formula  space group  system  theory  remark  result  lab value
LiAg₂TlSe₂  P3̄m1  -  HSE06 hybrid DFT  -  average electron effective mass 0.11 m_e  -
ordered Zr₀.₅Ti₀.₅O₂  P2₁  -  r2SCAN meta-GGA  -  min. Ti–1NN distance 1.836 Å; maximum distance from Ti to its first-shell neighbors 2.286 Å  -
Nb₂Mo₂Cr₆CoNi  P2/m  -  MACE-MPA-0 (machine-learned potential)  -  atomic volume 13 A^3/atom  -
Eu₂H₃Cl  P3̄m1  (0001) biaxial strain, ε = +2.4%  HISS  -  net spin moment 2.3 Bohr magnetons per atom  -
Cr₂AuSe₄  Fd3̄m  parallel spin alignment  r2SCAN meta-GGA  -  net spin moment 0.8 Bohr magnetons per atom  -
In₄Ga₂AlP₇  R3m  -  HSE06 hybrid DFT  -  calculated E_gap 1.6 eV  -
platinum disulfide  R3̄m  under 6 GPa pressure  rev-vdW-DF2  -  atomic volume 20 A^3/atom  PtS2 (P-3m1) at ambient pressure: volume 18.26 Å³/atom (diffraction)
germanium carbide  P3m1  -  GFN1-xTB (tight binding)  -  average electron effective mass 0.35 m_e  -
Ca₂BiScS₅  Cmc2₁  under 6 GPa pressure  PBE0-1/3  -  calculated direct gap Eg,dir 4.047 eV  -
AuCu3-type PuAl₃  -  -  DFT (PBEsol)  not the ground state  net spin moment 1.4 Bohr magnetons per atom  -
LaPtPdIn  P6₃mc  -  DFT-LDA  -  electronic density of states near the Fermi level (within about 0.2 eV) 0.511 states/eV per atom  -
1T-TiS2  P-3m1  -  DFT-LDA  -  electronic density of states near the Fermi level (within about 0.2 eV) 0.225 states/eV per atom; mean carrier speed at the Fermi energy 3.830 10⁵ m/s; shear modulus (VRH average) 38.86 GPa; polycrystalline Young's modulus (Hill) 93.21 GPa; elastic stiffness constant C11 158.0 GPa; elastic stiffness constant C12 31.74 GPa  -
PdNi₂Al  P4/mmm  -  r2SCAN meta-GGA  -  longitudinal sound speed in the polycrystalline material 6.031 km/s; vt (polycrystal) 3.206 km/s; Debye temperature derived from elastic moduli 463.1 K  -
ordered In₀.₄Al₀.₆As₀.₈P₀.₂  I4̄m2  -  PET-MAD-S 1.6 (machine-learned potential)  -  elastic stiffness constant C44 45.77 GPa; Poisson's ratio (Voigt–Reuss–Hill average) 0.272; Vickers hardness HV from an empirical formula 5.294 GPa; longitudinal sound speed in the polycrystalline material 5.069 km/s; vt (polycrystal) 2.838 km/s; Debye temperature derived from elastic moduli 324.0 K  -
MgTiFe₄  F4̄3m  -0.5% uniaxial strain parallel to [111]  SCAN+rVV10  doubtful  electronic density of states near the Fermi level (within about 0.2 eV) 0.729 states/eV per atom; spin polarisation near the Fermi level -20.54 %; largest atomic spin magnetic moment 2.015 Bohr magnetons  -
Sn4SSeTe2  C2/m  -  r2SCAN meta-GGA  -  length of lattice vector a 14.35 Å; unit cell dimension b 4.351 Å; unit cell dimension c 7.530 Å; density 6.036 g cm⁻³; nearest-neighbor distance averaged over all atoms 3.012 Å; β (conventional cell) 100.1 °  -